Computed values

compound  space group  case  method  independent-particle refractive index in the long-wavelength limit  zero-frequency birefringence at the independent-particle level  measured
Sr(N<sub>3</sub>)Cl  P2<sub>1</sub>/m  gap: HSE06, wavelength: 589, thickness: 500  r²SCAN+rVV10 with independent particles and HSE06's gap, at long wavelengths  1.87  0.583  -
KTlTe<sub>3</sub>  Imm2  gap: own, wavelength: 2000, thickness: 500  r²SCAN+rVV10 with independent particles and r²SCAN+rVV10's gap, at long wavelengths  4.09  1.964  -
RbLiPb<sub>2</sub>Te<sub>3</sub>  R3m  gap: own, wavelength: 589, thickness: 500  r²SCAN+rVV10 with independent particles and r²SCAN+rVV10's gap, at long wavelengths  3.28  0.240  -
Sb<sub>16</sub>O<sub>23</sub>  P-42<sub>1</sub>m  gap: HSE06, wavelength: 589, thickness: 500  r²SCAN with independent particles and HSE06's gap, at long wavelengths  2.12  0.039  -
RbNbS<sub>3</sub>  Cmc2<sub>1</sub>  gap: HSE06, wavelength: 780, thickness: 500  r²SCAN+rVV10 with independent particles and HSE06's gap, at long wavelengths  2.71  0.703  -
NaLiBe<sub>2</sub>F<sub>6</sub>  C2/c  gap: G0W0, wavelength: 157, thickness: 500  r²SCAN with independent particles and G0W0's gap, at long wavelengths  1.32  0.003  -
LiInSi<sub>2</sub>As<sub>4</sub>  I-4  gap: HSE06, wavelength: 589, thickness: 500  r²SCAN+rVV10 with independent particles and HSE06's gap, at long wavelengths  3.18  0.009  -
HgGaBSe<sub>4</sub>  Pc  gap: G0W0, wavelength: 589, thickness: 500  r²SCAN+rVV10 with independent particles and G0W0's gap, at long wavelengths  2.78  0.165  -
NaPa<sub>3</sub>O<sub>8</sub>  C2/m  gap: HSE06, wavelength: 589, thickness: 500  r²SCAN+rVV10 with independent particles and HSE06's gap, at long wavelengths  2.18  0.073  -
Na11Si6As5Te22  C2  gap: HSE06, wavelength: 589, thickness: 30  r²SCAN+rVV10 with independent particles and HSE06's gap, at long wavelengths  3.31  0.454  -
NaLaSn<sub>2</sub>S<sub>4</sub>  I-4m2  gap: own, wavelength: 589, thickness: 500  r²SCAN with independent particles and r²SCAN+rVV10's gap, at long wavelengths  3.79  1.011  -
LiYSe2  Cm  gap: HSE06, wavelength: 589, thickness: 500  r²SCAN with independent particles and HSE06's gap, at long wavelengths  2.46  0.067  -
cristobalite-like boron phosphate  -  gap: HSE06, wavelength: 589, thickness: 500  r²SCAN with independent particles and HSE06's gap, at long wavelengths  1.58  0.012  refractive index 1.597 (high-cristobalite type, at 589 nm, mean index), size of the birefringence 0.0052 (at 1014 nm)
NbReO6  I4mm  gap: HSE06, wavelength: 589, thickness: 500  r²SCAN with independent particles and HSE06's gap, at long wavelengths  2.49  0.307  -
ZnSc<sub>2</sub>Se<sub>4</sub>  Pnma  gap: G0W0, wavelength: 589, thickness: 500  r²SCAN with independent particles and G0W0's gap, at long wavelengths  2.63  0.003  -
NaMg4GaP4  C2/m  gap: HSE06, wavelength: 589, thickness: 500  r²SCAN with independent particles and HSE06's gap, at long wavelengths  2.78  0.092  -
lead titanate  R3m  gap: HSE06, wavelength: 589, thickness: 500  r²SCAN+rVV10 with independent particles and HSE06's gap, at long wavelengths  2.50  0.103  PbTiO3 (P4mm): refractive index 2.668 (ceramic, at 633 nm, 300 K, ellipsometry)
LiGeBr<sub>3</sub>  R-3  gap: G0W0, wavelength: 589, thickness: 500  r²SCAN+rVV10 with independent particles and G0W0's gap, at long wavelengths  2.10  0.005  -
Na<sub>2</sub>CuP  Cmcm  gap: own, wavelength: 589, thickness: 500  r²SCAN+rVV10 with independent particles and r²SCAN+rVV10's gap, at long wavelengths  3.14  1.090  -
NbOClF  C2  gap: HSE06, wavelength: 459, thickness: 500  r²SCAN+rVV10 with independent particles and HSE06's gap, at long wavelengths  2.14  0.423  -
GaAlSe<sub>2</sub>  R3m  gap: HSE06, wavelength: 589, thickness: 500  r²SCAN with independent particles and HSE06's gap, at long wavelengths  2.60  0.075  -
metaboric acid  P2<sub>1</sub>  gap: G0W0, wavelength: 157, thickness: 500  r²SCAN+rVV10 with independent particles and G0W0's gap, at long wavelengths  1.59  0.066  HBO2 (I, cubic, P-43n): refractive index 1.619
TiSnO<sub>4</sub>  P2/c  gap: HSE06, wavelength: 589, thickness: 500  r²SCAN with independent particles and HSE06's gap, at long wavelengths  2.17  0.059  -